HfNb3N4 [Pm-3m, No. 221]
functional: DFT (PBEsol)
density of states within about 0.2 eV of the Fermi energy: 0.457 states/eV per atom

AlBN2 [C2/m, No. 12]
functional: rev-vdW-DF2
volume per atom: 10.9 Å^3/atom

t-ZrO2
functional: rigid-ion Morse (force field)
remark: doubtful: this method may have relaxed the cell to another structure than the given one
C44: 111.2 GPa
ν (Hill average): 0.274
measured: Poisson's ratio = 0.31 (298 K, partially stabilised with 3 mol% Y2O3)

WNb3 [P4/mmm, No. 123], -0.8% biaxial strain parallel to (100)
functional: PET-OMat-S (machine-learned potential)
volume per atom: 17.6 Å^3/atom

L12 Pt3In [Pm-3m, No. 221]
functional: MS2
computed E_gap: 0.00 eV
measured: band gap = 0 eV (Cu3Au type, a metal, no gap)

beta-cristobalite SiO2 [I-42d, No. 122]
functional: DFT (PBE)
volume per atom: 15.6 Å^3/atom
measured: SiO2 (P3221): volume = 12.55 Å³/atom (diffraction)

ZrCl [P6_3mc, No. 186]
functional: r2SCAN meta-GGA
N(E_F): 1.331 states/eV per atom
mean magnitude of the group velocity on the Fermi surface: 2.782 10⁵ m/s

InAl3N4 [P3m1]
functional: HSE06 hybrid DFT
computed E_gap: 2.55 eV